First-principles data

Formula & Symmetry & System & Functional & Remark & Result & expt. \\
\hline
LiBiSe2 & P4mm & - & DFT (PBE) & - & volume 25.8 Å³/atom & - \\
Ru7Co & Pmmm & - & DFT (PBE) & - & net moment 0.13 μB/atom & - \\
monoclinic RhBi2 & - & +1.5% (001) biaxial strain & DFT (r2SCAN) & - & calculated band gap 0.00 eV & unstrained RhBi2 (phase not stated): band gap = 0 eV (a metal, no gap) \\
Zn5S3SeTe & R3m & - & DFT (PBE) & doubtful: the gap is so narrow that the bands may be inverted & hole mass (harmonic mean over directions) 0.256 m_e & - \\
Ge4NH4Br & - & ultrathin sheet & DFT (PBEsol) & - & height between the outermost atoms 4.248 Å; lattice constant a 4.738 Å; lattice constant b 6.807 Å; mean distance from the Br site to its first shell of neighbours 2.372 Å & - \\
V6O13 & C2/m, monoclinic & -1.5% (001) biaxial strain, out-of-plane dimension fixed & DFT (PBE) & - & net moment 0.20 μB/atom & - \\
NaBiTi2O6 & R3, rhombohedral & - & DFT (r2SCAN) & - & static permittivity 78.7 & Bi0.5Na0.5TiO3 (alloy, perovskite, rhombohedral, R3c): static permittivity = 705 (ceramic, 298 K, at 100 kHz, 95% dense, LCR meter) \\
Se & C2/m, monoclinic & at 4.5 GPa & MACE-MPA-0 (machine-learned potential) & doubtful: it relaxed to a cell whose proportions differ from the given one's by over 8% & volume 22.0 Å³/atom & Se (P21/c) at ambient pressure: volume = 29.25 Å³/atom (150 K, diffraction) \\
α-quartz GeO2 & - & - & mBJ & - & mean electron mass 0.51 m_e & - \\
cubic LaAlO3 & - & +3% (111) biaxial strain & hybrid DFT (HSE06) & - & calculated smallest direct gap 4.739 eV & unstrained LaAlO3 (R-3c): band gap = 5.6 eV (single crystal, optical measurement) \\
layered LiNiO2 & R-3m & - & MACE-MPA-0 (machine-learned potential) & - & volume 8.7 Å³/atom & - \\
BiSb3Te6 & R3m, rhombohedral & -0.75% (0001) biaxial strain & PET-OMat-S+D3(BJ) (machine-learned potential) & - & volume 32.3 Å³/atom & - \\
ZrV2P12 & C2/c & - & DFT (PBE) & - & energy of formation -0.40 eV/atom & - \\
8H-SiC & P63mc & - & HSE06+D4 & - & calculated band gap 2.67 eV & band gap = 2.86 eV (8H, indirect, exciton gap) \\
C14 Laves phase TiFe2 & - & - & DFT (r2SCAN) & doubtful: it includes the strain energy of another functional's geometry & energy of formation -0.13 eV/atom & formation enthalpy = -81.6 kJ/mol, or -0.282 eV per atom (at 298 K, by solution calorimetry) \\
wurtzite ZnS & P63mc, hexagonal & ε_[11-20] = +1.6%, uniaxial & DFT (PBEsol) & - & volume 19.4 Å³/atom & unstrained ZnS (P63mc): volume = 19.81 Å³/atom (diffraction) \\
Sn4Ge3C & P-43m & - & LAK & - & density of states within about 0.2 eV of the Fermi level 0.059 states/eV per atom & - \\
ordered Si2.5Ge0.5C2 & I-4m2, tetragonal & ε_[001] = +1%, uniaxial & DFT (PBEsol) & - & energy relative to the unstrained cell 1.080 meV/atom; uniaxial stress, positive in tension 2.278 GPa & - \\
MgZnCu & Imma, orthorhombic & - & PET-MAD-S 1.6 (machine-learned potential) & - & volume 14.8 Å³/atom & - \\
Hg2STe & R-3m & - & DFT (PBEsol) & - & density of states within about 0.2 eV of the Fermi level 0.527 states/eV per atom; mean Fermi velocity 6.069 10⁵ m/s & - \\
Fe13Co3 & P4/mmm & - & DFT (PBEsol) & - & energy of formation -0.01 eV/atom & - \\
ordered In0.75Ga0.25N & P-43m, cubic & - & r2SCAN+rVV10 & - & bulk modulus 161 GPa & - \\
B2 ScPt & Pm-3m, cubic & - & SevenNet-0 (machine-learned potential) & - & bulk modulus 132 GPa & - \\
Y2ScGaN4 & R3m & - & PET-OMat-S+D3(BJ) (machine-learned potential) & - & volume 12.3 Å³/atom & - \\
YAlS3 & R-3c, rhombohedral & - & HSE06@PBE & - & calculated smallest direct gap 2.393 eV & - \\
GeHfO3 & Pm-3m & - & DFT (PBEsol) & - & density 7.355 g/cm³; mean distance to the nearest neighbour 2.205 Å; lattice constant a 4.072 Å; mean distance from the Hf site to its 6 nearest neighbours 2.036 Å & - \\
rocksalt ZrN & Fm-3m, cubic & - & DFT-LDA & - & volume 11.6 Å³/atom & volume = 11.99 Å³/atom (diffraction) \\
Fe5Ni3 & C222, orthorhombic & - & DFT (PBEsol) & - & net moment 1.81 μB/atom & Fe0.625Ni0.375 (alloy): saturation moment per atom = 1.914 μB (2 K, mean moment, mainly fcc) \\
ZrGeO4 & P4/nbm, tetragonal & - & DFT (PBE) & - & elastic Debye temperature 536.2 K & - \\
Mg2PBr & R3m & - & r2SCAN+D3(BJ) & - & energy of formation -0.94 eV/atom & - \\
ordered Ta0.5Nb0.5P & P3m1, trigonal & - & PET-MAD-S 1.6 (machine-learned potential) & - & energy of formation -0.19 eV/atom & - \\
HfZrN2 & P4mm & +2% biaxial strain in the (001) plane & PET-MAD-S 1.6 (machine-learned potential) & - & energy relative to the unstrained cell 15.12 meV/atom; mean in-plane stress, positive in tension 9.665 GPa & - \\